| crystal | space group | system | theory | remark | result | lab value |
|---|---|---|---|---|---|---|
| GaS (gallium(II) sulfide) | R3̄m, no. 166 | +2.4% equibiaxial strain in (0001), other strain components zero | LDA | - | hole mass (harmonic mean over directions) 0.330 m_e; energy relative to the unstrained cell 10.57 meV/atom; mean in-plane stress, positive in tension 3.240 GPa | - |
| HgPbS₂ | P3m1, no. 156 | - | PBEsol | - | theoretical smallest direct gap 0.899 eV | - |
| CdAl2SnO6 | P-3m1 | -1.5% biaxial strain in the (0001) plane | LDA | - | volume 11.1 Å³ per atom | - |
| NbZrSiN | R3m, no. 160 | - | LDA | - | theoretical band gap 0.00 eV | - |
| WTe₂ (tungsten ditelluride) | Pa3̄, no. 205 | - | r2SCAN | - | density of states within about 0.4 eV of the Fermi level 1.211 states/eV per atom | - |
| Fe | Fm-3m | - | PET-OMat-S (machine-learned potential) | - | volume 10.3 Å³ per atom | Fe (Im-3m): volume 11.78 Å³/atom (298 K, diffraction) |
| SnSb (tin antimonide) | P6̄m2, no. 187 | - | LDA | doubtful: it includes the strain energy of another functional's geometry | formation energy 0.12 eV per atom | - |
| Ni₂InLaO₆ | R3, no. 146 | - | PBEsol | - | density of states within about 0.2 eV of the Fermi level 0.392 states/eV per atom; spin polarisation near the Fermi level -14.60 %; largest spin moment on one atom 0.294 μB | - |